Computed values

Q: What does r²SCAN give for ScNbMn2Si2 (space group P-62m, #189)?
A: The formation enthalpy is -0.61 eV atom⁻¹.

Q: What does r²SCAN give for Bi2O(SO4)Cl2 (space group C2/c, #15)?
A: The formation enthalpy is -1.34 eV atom⁻¹.

Task: estimate the r²SCAN result for Na2HgIn (space group F-43m, #216).
Answer: formation enthalpy -0.24 eV atom⁻¹

Q: What does PBE give for Cs3K2NaTe3 (space group Amm2)?
A: The formation enthalpy is -1.01 eV atom⁻¹.

Q: What does PBE give for NdNi2O4 (space group I4_1/a, #88)?
A: The formation enthalpy is -1.76 eV atom⁻¹.

Task: estimate the r²SCAN result for Cr4FeB3 (space group I4/mcm).
Answer: formation enthalpy -0.28 eV atom⁻¹

Q: What does PBE give for Cs3VCO8 (space group Cm, #8)?
A: The formation enthalpy is -1.68 eV atom⁻¹.

Q: What does r²SCAN+rVV10 give for LuYCl6 (space group P-6)?
A: The formation enthalpy is -2.63 eV atom⁻¹.

Q: What does r²SCAN give for Ba2EuTaO6 (space group R-3)?
A: The formation enthalpy is -3.27 eV atom⁻¹.

Q: What does r²SCAN give for UO3 (uranyl oxide) (space group I4/mcm, #140)?
A: The formation enthalpy is -3.24 eV atom⁻¹.
In experiments on UO3 (γ), the formation enthalpy is -292.4 kcal/mol (298 K, solution calorimetry).

Task: estimate the r²SCAN result for Pb(BF4)2 (space group C2, #5).
Answer: formation enthalpy -2.97 eV atom⁻¹

Task: estimate the r²SCAN result for CuHgMn2O6 (space group C2/m).
Answer: formation enthalpy -1.40 eV atom⁻¹

Q: What does vdW-DF-cx give for Ta3Te2Se4 (space group C2/m, #12)?
A: The formation enthalpy is -0.69 eV atom⁻¹.

Q: What does HSE06+D3 give for γ-tin(II) fluoride (space group P4_12_12, #92)?
A: The formation enthalpy is -2.29 eV atom⁻¹.
As measured, SnF2 (C2/c) has a formation enthalpy of -672.1 kJ/mol (at 298 K, by solution calorimetry).

Q: What does r²SCAN give for Na2CdSiO4 (space group Pmn2_1, #31)?
A: The formation enthalpy is -2.21 eV atom⁻¹.

Q: What does r²SCAN give for Rb2NaCrS4 (space group Fddd, #70)?
A: The formation enthalpy is -1.09 eV atom⁻¹.

Task: estimate the PBE result for Y2MgCrO6 (space group P2_1/c, #14).
Answer: formation enthalpy -2.90 eV atom⁻¹

Q: What does r²SCAN+rVV10 give for Fe2VBr6 (space group C2/m, #12)?
A: The formation enthalpy is -0.89 eV atom⁻¹.

Task: estimate the r²SCANh result for LiLu5Ti2O12 (space group Cc, #9).
Answer: formation enthalpy -3.59 eV atom⁻¹

Q: What does PBE give for Al(SO4)(OH) (space group C2/c, #15)?
A: The formation enthalpy is -1.80 eV atom⁻¹.

Task: estimate the r²SCAN result for CaMg2Bi2 (space group P-3m1, #164).
Answer: formation enthalpy -0.71 eV atom⁻¹

Q: What does r²SCAN+rVV10 give for rock-salt ScSe (space group Fm-3m)?
A: The formation enthalpy is -1.83 eV atom⁻¹.

Task: estimate the r²SCAN result for RbNaCo2O4 (space group I-4, #82).
Answer: formation enthalpy -1.40 eV atom⁻¹

Task: estimate the PBE+U result for Sr2CrRuO6 (space group Cmc21).
Answer: formation enthalpy -2.39 eV atom⁻¹